Calculated properties

magnesium cadmium zinc oxide (MgCd₂Zn₂O₅) [P1, triclinic], ε_biax = -2% in the (001) plane / DFT (PBEsol) (remark: doubtful: it relaxed to a cell whose proportions differ from the given one's by over 8%) / cell volume per atom: 13.3 Å³/atom
SbB₃N₄ [Amm2, orthorhombic] / optB88-vdW / cell volume per atom: 12.2 Å³/atom
VNb2Mo4 [R3m] / PET-OMAD-S (machine-learned potential) / cell volume per atom: 16.0 Å³/atom
Al3GaBP5 [Cm] / PET-OMat-S+D3(BJ) (machine-learned potential) / cell volume per atom: 18.2 Å³/atom
intermetallic LiCu₃ [Pm3̄m, cubic] / SevenNet-l3i5 (machine-learned potential) / cell volume per atom: 11.9 Å³/atom
Sc4GeAsTe2 [P2/m] / PET-OMat-S (machine-learned potential) / cell volume per atom: 23.3 Å³/atom
HgMoIr2 [P4/mmm] / r2SCAN meta-GGA / cell volume per atom: 15.9 Å³/atom
intermetallic RuCo₅Cu₂ [Immm, orthorhombic] / MACE-MPA-0 (machine-learned potential) / cell volume per atom: 11.6 Å³/atom
lanthanum scandium phosphide (LaScP₂) [R3̄m, rhombohedral] / r2SCAN meta-GGA / cell volume per atom: 23.1 Å³/atom
barium aluminum tin oxide (BaAl₂Sn₂O₈) [P3̄, trigonal] / rigid-ion Morse (force field) / cell volume per atom: 17.1 Å³/atom
francium copper chloride (Fr₂CuCl₅) [P4/mmm, tetragonal] / DFT (PBEsol) / cell volume per atom: 32.5 Å³/atom
CaPdAlGe [R3m] / vdW-DF2 / cell volume per atom: 22.5 Å³/atom
intermetallic Ti₂FePdBi₂ [I4̄2d, tetragonal], at 2.5 gigapascals / DFT (PBEsol) / cell volume per atom: 18.7 Å³/atom
intermetallic YZn₂AlGa [P4/nmm, tetragonal] / DFT (PBEsol) / cell volume per atom: 17.7 Å³/atom
intermetallic TiAlCu₃ [R3̄m, rhombohedral], R3̄m chemical order, 57% hetero-pairs / DFT (PBEsol) / cell volume per atom: 13.0 Å³/atom
Cu₂CdGeSe₂Te₂ [Fmm2, orthorhombic] / BEEF-vdW / cell volume per atom: 27.4 Å³/atom
IrPd2NiSi4 [Pm] / SevenNet-l3i5 (machine-learned potential) / cell volume per atom: 14.3 Å³/atom
niobium(IV) carbide [P6̄m2, hexagonal], under uniaxial strain of -0.8% in the [0001] direction / DFT (PBEsol) / cell volume per atom: 11.3 Å³/atom [measured: unstrained NbC (Fm-3m): volume 11.16 Å³/atom (diffraction)]
YIr2Si2 [P4/nmm], -2.4% uniaxial strain along [001] / r2SCAN meta-GGA / cell volume per atom: 16.5 Å³/atom [measured: unstrained YIr2Si2 (P4/nmm): volume 16.12 Å³/atom (293 K, diffraction)]
intermetallic FeCoPd₆ [P4/mmm, tetragonal] / EAM (force field) / cell volume per atom: 14.0 Å³/atom
cesium magnesium cadmium arsenide (CsMg₂Cd₂As₃) [Pmmm, orthorhombic] / HSE06 hybrid DFT / cell volume per atom: 27.7 Å³/atom
barium lead rhodium germanide (BaPbRhGe₂) [I4mm, tetragonal] / optB88-vdW / cell volume per atom: 24.8 Å³/atom
intermetallic Ni₃Ag₆In₂ [C2/m, monoclinic] / MACE-MPA-0 (machine-learned potential) / cell volume per atom: 16.5 Å³/atom
lanthanum carbide [Fm3̄m, cubic] / HSEsol / cell volume per atom: 17.2 Å³/atom [measured: LaC2 (I4/mmm): volume 16.95 Å³/atom (diffraction)]
Ti₄InSiC₂ [P6̄m2, hexagonal] / r2SCAN meta-GGA / cell volume per atom: 13.9 Å³/atom
mercury cadmium telluride (Hg₂CdTe₃) [P3̄m1, trigonal] / PET-OMat-S (machine-learned potential) / cell volume per atom: 29.1 Å³/atom
intermetallic NbRuFeIn [F4̄3m, cubic], ε_biax = +1.5% in the (001) plane / r2SCAN meta-GGA / cell volume per atom: 15.4 Å³/atom
HgIn₄Sb₄Se [R3m, rhombohedral], under uniaxial strain of +0.8% in the [112̄0] direction / DFT (PBEsol) / cell volume per atom: 33.7 Å³/atom
rubidium copper gold oxide (Rb₄CuAu₃O₈) [Cm, monoclinic], at 1 gigapascals / r2SCAN meta-GGA / cell volume per atom: 20.3 Å³/atom
Na₂MgGeS₄ [I4̄2m, tetragonal] / B1WC / cell volume per atom: 20.0 Å³/atom
Sn₄Si₉C [Cm, monoclinic], under uniaxial strain of +1.6% in the [001] direction / HSE06 hybrid DFT / cell volume per atom: 21.8 Å³/atom
BiSF [P4/nmm] / r2SCAN meta-GGA / cell volume per atom: 17.9 Å³/atom